DFT results

Formula	Symmetry	Functional	Remark	Bulk elastic modulus [GPa]	measured
orthorhombic ZrNbTi2N4	Pmm2, #25	PET-OMat-S (machine-learned potential)	-	256	-
rhombohedral Ba2AsCl	R-3m, #166	PET-OMAD-S (machine-learned potential)	-	27	-
MoRu4Al3	P4/mmm	PET-OMat-S (machine-learned potential)	-	224	-
tetragonal ordered Sr1.5Ca0.5Li	P4/mmm, #123	HSE06	-	13	-
orthorhombic Rb2MgO2	Ibam, #72	SevenNet-0 (machine-learned potential)	-	32	-
rhombohedral CdGaSbTe	R3m, #160	LDA	-	50	-
MoCu3Al2	P4/mmm	PBEsol	-	165	-
tetragonal Na2SrSbH	P4/mmm, #123	PET-MAD-S 1.6 (machine-learned potential)	-	30	-
VFeCoIn	F-43m	PBEsol	not the ground state	197	-
trigonal BaBiSbO6	P312, #149	PBEsol	-	83	-
monoclinic CaMn2Sb2	P2_1/m, #11	PBEsol	-	56	CaMn2Sb2 (P-3m1): bulk modulus 42 GPa (single crystal, single-crystal XRD in a diamond anvil cell below 5.4 GPa)
TaNb2Co2Mo	Cmmm	SG4	-	228	-